Calculated properties

Within HSE, spinel tritin tetranitride is found to have a length of lattice vector a of 8.998 Å. Experimentally, it has a = 9.037 Å (γ, spinel).

chalcopyrite zinc germanium diarsenide (I4̄2d, No. 122) was studied in HSE, where its ΔH_f equals -0.23 eV per atom. In experiments on ZnGeAs2 (I-42d), the formation enthalpy is -73.2 kJ/mol, or -0.19 eV/atom.

iron trigallide (P4₂/mnm, No. 136) was studied in vdW-DF-cx, where its longitudinal wave velocity v_l equals 5.46 km/s, its transverse acoustic velocity equals 3.19 km/s and its Debye temperature equals 420 K. Experiment gives FeGa3 (P42/mnm) a Debye temperature of 382 K (single crystal, calorimetric, T^3 term of heat capacity below 3 K).

BiPdEr (F4̄3m, No. 216) was studied in revPBE+D3, where its length of lattice vector a equals 6.572 Å. Experimentally, it has a = 6.595 Å (300 K, powder X-ray diffraction).

W₂BiEuO₉ (Pnma, No. 62) was studied in GGA-PBE, where its mean atomic volume equals 14.6 A^3/atom. As measured, it has a volume of 13.99 Å³/atom (293 K, diffraction).

Within r2SCANh, tetragonal TlInSe2 (I4/mcm) is found to have a shear modulus of a randomly oriented polycrystal of 14.3 GPa, an isotropic Young's modulus of 36.8 GPa, an isotropic transverse contraction ratio of 0.284, an elastic tensor component C11 of 43.7 GPa, an elastic tensor component C12 of 16.9 GPa and an elastic tensor component C13 of 15.0 GPa. In experiments on it, the C11 is 42.11 GPa (single crystal, ultrasonic pulse-echo overlap), the C12 is 12.59 GPa (single crystal, ultrasonic pulse-echo overlap) and the C13 is 8.93 GPa (single crystal, ultrasonic pulse-echo overlap).

Within SCAN, V₂Ba₂Te₂O₁₁ (P2₁/m, No. 11) is found to have a ΔH_f of -2.38 eV per atom.

Within r2SCAN0, potassium fluoride (Fm3̄m, No. 225) (using the r²SCAN-relaxed structure) is found to have a calculated band gap of 9.42 eV. Experiment gives it a band gap of 11.0 eV.

chalcopyrite ZnGeP2 (I-42d) was studied in LAK, where its elastic tensor component C33 equals 128 GPa, its elastic tensor component C44 equals 68.5 GPa and its elastic tensor component C66 equals 67.9 GPa.

Within DFT-LDA, fcc iridium (Fm3̄m, No. 225) is found to have an elastic tensor component C33 of 673 GPa, an elastic tensor component C44 of 293 GPa and an elastic tensor component C66 of 293 GPa. In experiments on Ir (Fm-3m), the C44 is 256 GPa (single crystal, 300 K).

rock-salt titanium(III) nitride was studied in HSE (remark: the same as without the splitting, since it is a metal in HSE06), where its maximum phonon frequency at Γ with the non-analytical term correction equals 550 cm^-1.

Within MS2, bcc elemental chromium is found to have a Cr spin moment of 1.81 Bohr magnetons. When Cr (Im-3m) is measured, the ordered moment is 0.59 μB (bcc, for Cr, antiferromagnetic, bulk).

lithium metagallate (Pna2₁, No. 33) was studied in r2SCAN+rVV10, where its length of lattice vector a equals 5.379 Å, its lattice parameter b equals 6.324 Å and its c lattice constant equals 4.986 Å. Experiment gives it a = 5.406, b = 6.38, c = 5.013 Å (beta, orthorhombic, Pna2_1 setting, X-ray powder diffraction, on the paper's own axes).

α-aluminium oxide was studied in RPBE, where its longitudinal wave velocity v_l equals 10.3 km/s, its transverse acoustic velocity equals 6.06 km/s and its Debye temperature equals 959 K. Experiment gives Al2O3 (R-3c) a longitudinal speed of sound of 10.86 km/s (sapphire), a transverse speed of sound of 6.12 km/s (corundum, slower of two shear branches) and a Debye temperature of 900 K (sapphire).

Within B3LYP, AuCu3-type In₃Tm is found to have a mean atomic volume of 25.4 A^3/atom. Experimentally, it has a volume of 22.10 Å³/atom (diffraction).

Na₂Be₄B₄O₁₁ (P1, No. 1) was studied in optB86b-vdW, where its ΔH_f equals -2.64 eV per atom.

Within G0W0@r2SCAN, monoclinic GaTe (C2/m) (on the r2SCAN+rVV10 structure) is found to have a calculated smallest direct gap of 1.95 eV. Measurements on it find a band gap of 1.66 eV (monoclinic layered, photoluminescence).

Within vdW-DF-cx, T′-Nd2CuO4 (I4/mmm) is found to have a mean atomic volume of 13.5 A^3/atom. When it is measured, the volume is 13.45 Å³/atom (20 K, diffraction).

AlN (F-43m) was studied in revPBE+D3, where its ΔH_f equals -1.40 eV per atom. In the lab, AlN (hexagonal, P63mc) shows a formation enthalpy of -1.648 eV/atom (298 K).

NbCsB₂O₆ (Pmn2₁, No. 31) was studied in rev-vdW-DF2, where its ΔH_f equals -2.65 eV per atom.

Within HSE06+D3, AlB2-type MgB2 (P6/mmm) is found to have a Debye temperature of 1108 K. When it is measured, the Debye temperature is 750 K (AlB2 type, calorimetric, specific heat).

Rh2S3 (Pbcn) was studied in BEEF-vdW, with its ensemble's spread, where its ΔH_f equals -0.45 eV per atom. In the lab, Rh2S3 (Pbcn) shows a formation enthalpy of -262.8 kJ/mol (298 K).

Within r2SCAN+D4, AuRbI₃ (C2/m, No. 12) is found to have a calculated band gap of 0.72 eV. Experimentally, it has a band gap of 1.11 eV (distorted double perovskite, monoclinic, powder absorption spectroscopy).

mcconnellite (copper(I) chromite) was studied in r2SCAN+U, at 300 K with vibrations, where its mean atomic volume equals 11.0 A^3/atom. Experiment gives CuCrO2 (R-3m) a volume of 10.91 Å³/atom (diffraction).